Simulation summary

In the lab, Ca2H2Mg5O24Si8 (C2/m) shows a volume of 11.03 Å³/atom (diffraction).
Q: What does PBE+D3 give for tremolite Ca2H2Mg5O24Si8?
A: The volume is 11.1 Å³/atom.

Task: estimate the PBE+U result for half-Heusler CoHfSb.
Answer: volume 18.6 Å³/atom

In experiments on Sr2Nb2O7 (Cmc21), the volume is 13.58 Å³/atom (diffraction).
Q: What does PBE+D3 give for strontium pyroniobate (Cmc21, no. 36)?
A: The volume is 13.9 Å³/atom.

When Sn2P2S6 (Pc) is measured, the volume is 22.86 Å³/atom (diffraction).
Q: What does HSE06 give for ferroelectric tin hexathiohypodiphosphate (remark: it relaxed far from the starting structure)?
A: The volume is 25.4 Å³/atom.

Experimentally, Mn3Al2Si3O12 (Ia-3d) has a volume of 9.79 Å³/atom (261 K, diffraction).
Task: estimate the rVV10 result for Mn3Al2Si3O12 (Ia-3d).
Answer: volume 10.1 Å³/atom

In experiments on CoSb3 (Im-3), the volume is 23.69 Å³/atom (diffraction).
Task: estimate the r2SCAN+D4 result for CoSb3 (Im-3).
Answer: volume 22.9 Å³/atom

Task: estimate the HSE06+D3 result for vacancy-ordered double perovskite Rb2TeBr6 (Fm-3m).
Answer: volume 33.2 Å³/atom

In the lab, B3KO9Zn4 (P2/c) shows a volume of 12.70 Å³/atom (diffraction).
Q: What does r2SCANh give for B3KO9Zn4 (P2/c, no. 13)?
A: The volume is 12.6 Å³/atom.

Measurements on Cs2Ge3Te8Zn (P212121) find a volume of 35.86 Å³/atom (293 K, diffraction).
Task: estimate the HSEsol result for Cs2Ge3Te8Zn (P212121, no. 19).
Answer: volume 35.9 Å³/atom

Measurements on Ca3Fe2O12Si3 (Ia-3d) find a volume of 10.97 Å³/atom (293 K, diffraction).
Q: What does r2SCAN+U, at 300 K with vibrations give for Ca3Fe2O12Si3 (Ia-3d, no. 230)?
A: The volume is 11.1 Å³/atom.

When ZnSeO3 (Pbca) is measured, the volume is 13.40 Å³/atom (diffraction).
Task: estimate the LDA result for ZnSeO3 (Pbca).
Answer: volume 12.7 Å³/atom

When Y3Ga5O12 (Ia-3d) is measured, the volume is 11.55 Å³/atom (diffraction).
Q: What does PBE0 give for yttrium gallium garnet (YGG)?
A: The volume is 11.6 Å³/atom.